formula  symmetry  system  theory  remark  result  lab value
trigonal sodium strontium selenide (Na₂SrSe₂)  P3̄m1  biaxially strained by -2% in the (112̄0) plane  DFT (PBEsol)  -  volume 26 Å³ per atom  -
CsIO3  R3m  -1.6% biaxial strain in the (0001) plane  BLYP  -  lowest optical phonon at the zone centre (negative if imaginary) 65.39 cm⁻¹  -
orthorhombic ZrAu₃NaSe₂S₂  Cmm2  -  hybrid DFT (HSE06)  -  calculated band gap 1.0 eV  -
cubic potassium tantalum niobium oxide (K₄Ta₃NbO₁₂)  Im3̄m  -  DFT (r2SCAN)  -  electron effective mass 0.42 electron masses  -
rhombohedral Nb₇Ni intermetallic  R3̄m  ε_[112̄0] = +0.5%, uniaxial  GFN1-xTB (tight binding)  -  energy relative to the unstrained cell 0.170 meV/atom; uniaxial stress, positive in tension 0.389 GPa  -
trigonal MoHfSi₂C₄  P3m1  -  MACE-MPA-0 (machine-learned potential)  doubtful: it relaxed to a cell whose proportions differ from the given one's by over 8%  shear modulus (Hill average) 55.69 GPa; Young's modulus (Hill average) 151.4 GPa; elastic constant C11 282.1 GPa; elastic constant C12 139.2 GPa; elastic constant C13 129.3 GPa; elastic constant C33 252.3 GPa  -
cubic niobium iron silicide (NbFe₂Si)  Fm3̄m  -  vdW-DF2  -  density of states within about 0.2 eV of the Fermi level 0.781 states/eV per atom; mean Fermi velocity 1.506 10⁵ m/s; spin polarisation near the Fermi level 96.18 %; largest spin moment on one atom 0.607 μB  -
monoclinic CHP₅O₃  Cc  -  DFT-LDA  -  formation energy -0.7 eV per atom  -
BaAgPO4  P-42c  -  DFT (PBEsol)  -  volume 19 Å³ per atom  -
monoclinic Sn₄H₈N₂S₂  C2/c  -  r2SCAN+rVV10  -  bulk modulus 10 GPa  -
tetragonal Y₂TiIr₃ intermetallic  P4/mmm  -  DFT (PBEsol)  -  density of states within about 0.2 eV of the Fermi level 0.493 states/eV per atom; shear modulus (Hill average) 63.23 GPa; Young's modulus (Hill average) 168.2 GPa; elastic constant C11 248.0 GPa; elastic constant C12 100.2 GPa; elastic constant C13 128.4 GPa  -
monoclinic magnesium niobium nitride (Mg₂NbN₃)  C2/c  at the lattice parameters of Mg₂SbN₃  PET-OMat-S (machine-learned potential)  -  bulk modulus 120 GPa  -
Co5Ni3  Cmmm  +0.75% uniaxial strain along [100]  PBEsol+DMFT  -  calculated band gap 0.0 eV  -
HfTiS3Se  Pm  +1.5% biaxial strain in the (100) plane  rev-vdW-DF2  -  energy relative to the unstrained cell 4.132 meV/atom; mean in-plane stress, positive in tension 2.227 GPa  -
orthorhombic MnCoPt₆Ni intermetallic  Fmm2  -  DFT (PBEsol)  -  calculated band gap 0.0 eV  -
tetragonal scandium gallium arsenide (Sc₅GaAs₆)  P4/mmm  -  hybrid DFT (HSE06)  -  calculated band gap 0.0 eV  -
Al₂Ti₅C₃ MAX phase  -  +2% [112̄0] uniaxial strain, lateral dimensions fixed  HISS  -  density of states within about 0.2 eV of the Fermi level 0.214 states/eV per atom; energy relative to the unstrained cell 6.260 meV/atom; uniaxial stress, positive in tension 7.604 GPa  -
cubic Rh₇Al intermetallic  Fm3̄m  biaxially strained by -2.25% in the (001) plane  DFT-LDA  -  calculated band gap 0.0 eV  -
tetragonal titanium indium silicide (Ti₅In₄Si)  P4/mmm  -  DFT (r2SCAN)  -  density of states within about 0.2 eV of the Fermi level 0.665 states/eV per atom  -
tetragonal In₅SbAs₄  I4/mmm  -  AM05  -  density of states within about 0.2 eV of the Fermi level 0.565 states/eV per atom  -
rhombohedral RuCo₄NiPt₂ intermetallic  R3̄m  -  DFT (r2SCAN)  -  density 12.64 g/cm³; mean distance to the nearest neighbour 2.515 Å; lattice constant a 4.185 Å; lattice constant c 20.42 Å; mean distance from the Pt site to its 14 nearest neighbours 2.729 Å  -
tetragonal calcium silver bromide (CaAgBr₄)  I4/mcm  -  SevenNet-l3i5 (machine-learned potential)  -  lowest optical phonon at the zone centre (negative if imaginary) 26.80 cm⁻¹  -
tetragonal Ga₄C₂SSe  I4̄  at the lattice parameters of Al₄C₂SSe  MS2  -  calculated smallest direct gap 1.591 eV  -
Cd2PbO4  Pbam  -  optPBE-vdW  -  formation energy -1.2 eV per atom  -
tin indium bismuth telluride (SnInBiTe₄)  -  freestanding sheet  DFT (r2SCAN)  -  mean distance to the nearest neighbour 3.048 Å; height between the outermost atoms 10.92 Å; lattice constant a 4.383 Å; mean distance from the Bi site to its 6 nearest neighbours 3.167 Å  -
NaAgC2  P42/mmc  -  DFT-LDA  without LO-TO splitting  highest zone-center phonon 2052 cm⁻¹  NaAgC2 (P4/mmm): highest zone-centre phonon 1965 cm⁻¹ (powder, Raman)
cubic TaW₂Ru intermetallic  Fm3̄m  -  PET-MAD-S 1.6 (machine-learned potential)  without LO-TO splitting  highest zone-center phonon 203 cm⁻¹  -
2H-CuScO₂  -  applied [112̄0]–[11̄00] shear of +1.5%  DFT (PBEsol)  -  energy relative to the unstrained cell 0.645 meV/atom; shear stress 1.098 GPa  -
RuIrNi3Al5  P-1  P-1 order with 33% unlike pairs  DFT (r2SCAN)  -  density of states within about 0.4 eV of the Fermi level 0.508 states/eV per atom; energy relative to the Cm order 1.067 meV/atom  -
orthorhombic LaZnGa intermetallic  Imma  -  PET-OMat-S (machine-learned potential)  -  elastic Debye temperature 248.1 K  -
rhombohedral Co₃Ni intermetallic  R3̄m  biaxially strained by +3% in the (0001) plane  DFT-LDA  -  density of states within about 0.2 eV of the Fermi level 1.232 states/eV per atom; mean Fermi velocity 2.739 10⁵ m/s; spin polarisation near the Fermi level -72.65 %; largest spin moment on one atom 1.600 μB  -
orthorhombic Ta₃Pd intermetallic  Cmmm  pressurized to 4 GPa  DFT (PBEsol)  -  volume 16 Å³ per atom  -